At the DFT (LDA) level, RbBrCl2 (P63/mmc) (remark: without LO-TO splitting) shows an ω_max(Γ) of 311 cm-1.
At the DFT-PBEsol level, cubic AgV3 (Pm-3n) (remark: without LO-TO splitting) shows an ω_max(Γ) of 250 cm-1.
At the DFT (r2SCAN) level, AlGa2SbO7 (Cm) (remark: without LO-TO splitting) shows an ω_max(Γ) of 944 cm-1.
At the hybrid DFT (HSE06) level, hexagonal aluminum antimonide (P6_3/mmc) (remark: without LO-TO splitting) shows an ω_max(Γ) of 296 cm-1. In experiments on AlSb (F-43m), the highest zone-centre phonon is 319 cm⁻¹ (infrared reststrahlen reflectivity).